Computed values

r²SCAN gives VTaO5(100) (Pmn2_1) (t_film = 5.6 Å) a surface energy per unit area of 0.65 J/m^2.
GGA-PBEsol predicts that a slab cut parallel to the (001) plane of CdO (roughly 12 angstroms thick) (remark: doubtful) has an E_vac − E_F of 4.99 eV.
r²SCAN gives neutral antisite Pb on the Cd sublattice in PbCdNa2 (F-43m) (32-atom host supercell) a DOS near E_F (about ±0.4 eV) of 0.197 states/eV per atom.
Stillinger-Weber (force field) predicts that Zn2HgCdSe4 (Pm) has an incompressibility of 60 GPa.
r²SCAN gives the (110) surface of Ti2ZrCN2 (I4mm) (4.4 Å film) a surface energy per unit area of 1.64 J/m^2.
r²SCAN predicts that a neutral Sb interstitial in InGaAlSb3 (P3m1) (24-atom cell, from the pure elements) (remark: doubtful) has an energy of formation of 3.25 eV.
GGA-PBEsol predicts that ZrSnO4 (I41/amd) has a mean atomic volume of 13.1 A^3/atom.
GGA-PBEsol gives a 2D sheet of ZrHfO4 a valence band maximum below the vacuum level of 7.90 eV.
GGA-PBEsol predicts that BiSeCl(001) (Pnma) (t_film = 15.0 Å) has a surface energy per unit area of 0.10 J/m^2.
WC predicts that O substituting for N in cubic Hf3N4 (I-43d) (1 in 16) (remark: doubtful: it includes the strain energy of another functional's geometry) has a substitution energy E_sub of -1.71 eV.
r²SCAN predicts that GeZrO4 (Cmmm) has a mean atomic volume of 11.1 A^3/atom. In the lab, GeZrO4 (I41/a) shows a volume of 10.41 Å³/atom (diffraction).
GGA-PBEsol gives OsSbS(001) (P2_1/c) (t_film = 8.7 Å) a surface energy per unit area of 1.41 J/m^2.
r²SCAN+D3(BJ) gives a 2D sheet of SnHfSe2Te2 (Pm) (1-layer-thick film) (remark: doubtful) an E_vac − E_F of 5.53 eV.
HSE06@PBE predicts that Zn3MgO4(010) (Amm2) (t_film = 11.9 Å) (remark: doubtful: the k-points may have missed a band edge, or a crossing of bands) has an electron affinity (EA) of 6.10 eV.
rev-vdW-DF2 gives a sheet of Cr4SO3Br4 (remark: doubtful: it includes the strain energy of another functional's geometry) a mixing energy relative to isostructural CrSBr and CrOBr sheets of 85.42 meV/atom.
PET-OMAD-S (machine-learned potential) predicts that Al3GaInB3N8 (Pm) has an incompressibility of 224 GPa.
PBE+D3(BJ) gives TeSeO6 (P2_1/c) (remark: doubtful: it includes the strain energy of another functional's geometry) a formation energy referenced to the Pnma phases of TeO3 and SeO3 of -5.073 meV/atom.
GGA-PBE gives a Sb-for-Sn substitution (next to 4 Sn) in Sn2SiGe3 (P3m1) (1 out of 12) an a-axis lattice constant of 4.220 Å, a mean distance between the dopant and its 4 nearest neighbours of 2.832 Å and a ΔV/V (per-atom volumes) of 0.355 %.
PBEsol+U predicts that BaSrTi2O6 (I4mm) (remark: doubtful) has a mean atomic volume of 12.4 A^3/atom.
r²SCAN gives a 2D sheet of 2H-WTe2 (P6_3/mmc) (1-layer-thick film) a valence band maximum below the vacuum level of 4.80 eV.
r²SCAN gives the (10-10) surface of Co2PtSi6 (P-3m1) (13.2 Å film) (remark: doubtful) a DOS near E_F (about ±0.2 eV) of 0.365 states/eV per atom.
LDA gives a neutral vacant Zn site (site 5 of 5) in ZnS (Cm) (30-atom host supercell) (remark: doubtful) a total magnetization of the cell of 0.449 μB and a maximum local spin moment of 0.057 μB.
LDA gives Fe(110) (Im-3m) (t_film = 13.6 Å) a near-E_F spin polarization of 22.23 % and a maximum local spin moment of 2.166 μB.
GGA-PBEsol gives the (100) surface of low cristobalite (SiO2) (t_film = 7.6 Å) a valence band maximum below the vacuum level of 8.04 eV. As measured, SiO2 (amorphous) has an ionisation energy of 9.4 eV.
GGA-PBE gives eta2-CuAl a DOS near E_F (about ±0.4 eV) of 0.194 states/eV per atom.
PBE+D3(BJ) predicts that a 2D sheet of Hg2SiO4 (Fddd) (1-layer-thick film) (remark: doubtful) has a cleaving energy of 0.70 J/m^2.
r²SCAN predicts that NiCo(11-20) (P-6m2) (t_film = 7.3 Å) has a net magnetization of 1.33 μ_B/atom.
PET-OMat-S (machine-learned potential) predicts that WK2Br3Cl3 (Fmm2) has a heat of formation of -1.36 eV atom⁻¹.
HSE06@PBE predicts that a 2D sheet of 2H β-GaSe (3L) has a computed electronic band gap of 2.00 eV. When GaSe (P63/mmc) is measured, the optical gap is 3.3 eV (nanostructure, 1 layer, cathodoluminescence).
GGA-PBE gives a S-for-N substitution in TiN (1 out of 16) an a-axis lattice constant of 4.303 Å, a mean distance between the dopant and its 6 nearest neighbours of 2.340 Å and a ΔV/V (per-atom volumes) of 3.834 %.
GGA-PBE predicts that a neutral vacant Al site in normal spinel Al2MgO4 (vs. pure elements, 28 atoms/cell) (remark: doubtful: it includes the strain energy of another functional's geometry) has an energy of formation of 11.88 eV.
SevenNet-0+D3(BJ) (machine-learned potential) predicts that a neutral vacant As site (site 2 of 4) in AlGa5P2As4 (Pm) (vs. pure elements, 24 atoms/cell) has an energy of formation of 2.70 eV.